Calculated properties

Within LAK, kesterite CZTSe (space group I4̄) (remark: doubtful: it includes the strain energy of another functional's geometry) is found to have an E_f of -0.5 eV atom⁻¹. Experimentally, it has a formation enthalpy of -391.91 kJ/mol, or -0.50773 eV/atom (298 K, calorimetry from elements). Within PBE+D3(BJ), Nb₂Sn₂PtS₁₀ (space group Cm) is found to have a minimum first-shell distance around S of 2.313 Å and a distance from S to its farthest first-shell neighbor of 2.740 Å. AgAl3 (space group Cmmm) (-0.8% uniaxial strain along [010]) was studied in DFT (PBEsol), where its volume per atom equals 16 Å³/atom. rock-salt PbTe (space group Fm-3m) (-1.5% uniaxial strain along [111]) was studied in DFT (PBE) (remark: without LO-TO splitting), where its highest-frequency Γ mode without LO–TO splitting equals 34 cm^-1. When unstrained PbTe (rocksalt, Fm-3m) is measured, the highest zone-centre phonon is 31.46 cm⁻¹ (296 K, inelastic neutron scattering). RuWO₄ (space group Cmmm) (at 8 GPa) was studied in r²SCAN+rVV10, where its calculated bandgap equals 0.0 eV. Within PET-OMAD-S (machine-learned potential), rock-salt germanium monoselenide is found to have a volume per atom of 21 Å³/atom. In the lab, GeSe (Pnma) shows a volume of 22.57 Å³/atom (diffraction). IrPtSi₂ (space group Pm) was studied in DFT (r2SCAN), where its E_f equals -0.8 eV atom⁻¹. ordered Sn₀.₂₅Ge₀.₂₅Si₀.₅O₂ (space group Immm) (at 12 GPa) was studied in HSE06@PBE, where its calculated lowest direct bandgap equals 5.027 eV. Al₄Cu₁₅ (space group P4/mmm) (-1% biaxial strain in the (001) plane) was studied in DFT (PBE), where its mean density of states in a window of roughly ±0.4 eV centred on E_F equals 0.314 states/eV per atom, its energy difference ΔE with respect to the unstrained lattice equals 1.178 meV/atom and its average of the two in-plane principal stresses (tension taken as positive) equals -1.540 GPa. Within r²SCAN+rVV10, NbTa₂VC₄ (space group Pmm2) (-2.25% uniaxial strain along [100]) is found to have a volume per atom of 11 Å³/atom. delafossite cuprous aluminate (space group R3̄m) (+0.8% biaxial strain in the (0001) plane) was studied in WC, where its conduction-band effective mass equals 0.64 m₀. Within DFT (PBEsol), Ge4Si (space group I-4m2) is found to have a volume per atom of 23 Å³/atom. Within DFT (PBEsol), Pd₂PtCoSi₄ (space group Pm) is found to have a unit-cell parameter a of 5.402 Å, a unit cell dimension b of 3.433 Å, a cell parameter along the c axis of 5.960 Å, a crystal density of 8.703 g/cc, an average nearest-neighbour interatomic distance of 2.353 Å and a lattice parameter β (conventional cell) of 90.33 °. Within PET-OMat-S (machine-learned potential), beta-tin(IV) nitride is found to have an elastic constant C44 of 18.79 GPa. ZrTi3Si4 (space group Cmc21) was studied in RPBE, where its mean density of states in a window of roughly ±0.4 eV centred on E_F equals 0.396 states/eV per atom. AlTaHfC (space group P6̄m2) was studied in DFT (r2SCAN), where its volume per atom equals 15 Å³/atom. NiAl₃ (space group Pm3̄m) was studied in DFT (PBE), where its mean density of states in a window of roughly ±0.2 eV centred on E_F equals 0.470 states/eV per atom, its average electron speed at the Fermi level equals 7.236 10⁵ m/s, its Voigt–Reuss–Hill shear modulus equals 35.77 GPa, its polycrystalline Young's modulus (Hill) equals 96.95 GPa, its elastic constant C11 equals 187.9 GPa and its elastic constant C12 equals 73.43 GPa. In the lab, NiAl3 (Pnma) shows a Young's modulus of 143 GPa. Within DFT (PBEsol), In₅CuSe₈ (space group P4̄2m) (remark: doubtful: the gap is so narrow that the bands may be crossed or inverted) is found to have a calculated lowest direct bandgap of 0.107 eV. In the lab, In5CuSe8 (P-42m) shows a band gap of 1.32 eV (film). YTaO4 (space group P-4m2) was studied in DFT-LDA, where its E_f equals -3.4 eV atom⁻¹. In the lab, YTaO4 (M' monoclinic, P2/c) shows a formation enthalpy of -2067 kJ/mol (powder, 298 K, oxide melt solution calorimetry with literature oxide enthalpies). Within DFT (PBEsol), PtCo₄Fe₃ (space group Cmmm) is found to have a volume per atom of 12 Å³/atom. FeCu₃Rb₄F₁₂ (space group Amm2) was studied in DFT (r2SCAN), where its largest on-site spin moment equals 4.260 μ_B. HfSnSi2O8 (space group I-4m2) (-1% biaxial strain in the (110) plane) was studied in SevenNet-l3i5 (machine-learned potential), where its volume per atom equals 11 Å³/atom. ordered Cd₀.₅Hg₀.₅I₂ (space group P4̄m2) was studied in HSE06@PBE, where its calculated lowest direct bandgap equals 2.366 eV. ZrNbPb₂O₆ (space group P4/mmm) (-3% biaxial strain in the (001) plane) was studied in PET-MAD-S 1.6 (machine-learned potential), where its volume per atom equals 13 Å³/atom. Sc₃B₂N₅ (space group I4/mmm) was studied in DFT (PBEsol), where its E_f equals -0.6 eV atom⁻¹. Within SevenNet-l3i5 (machine-learned potential), orthorhombic perovskite potassium niobium oxide is found to have a lowest q = 0 optical phonon frequency ν_opt (minus sign if imaginary) of 35.76 cm^-1. Within LAK, ordered Ba₀.₅Sr₀.₅ZrO₃ (space group Cmmm) (remark: doubtful: it includes the strain energy of another functional's geometry) is found to have an E − E(Amm2) of -1.65 meV/atom. Within PBE+D3(BJ), an atomically thin sheet of ordered In₀.₅Ga₀.₅Se (remark: doubtful) is found to have an ionization potential (IP) of 6.0 eV. Ge2Si (space group C2/m) was studied in GFN1-xTB (tight binding) (remark: without LO-TO splitting), where its highest-frequency Γ mode without LO–TO splitting equals 385 cm^-1. ordered Hg₀.₂₅Zn₀.₇₅S (space group P3m1) was studied in GW (G₀W₀@PBEsol), where its calculated bandgap equals 1.4 eV. Within DFT (r2SCAN), InZr₂C MAX phase is found to have a volume per atom of 18 Å³/atom. CrCuKN₂ (space group P4̄m2) (on the lattice of KCuWN2) was studied in LAK (remark: doubtful), where its mean density of states in a window of roughly ±0.2 eV centred on E_F equals 0.318 states/eV per atom.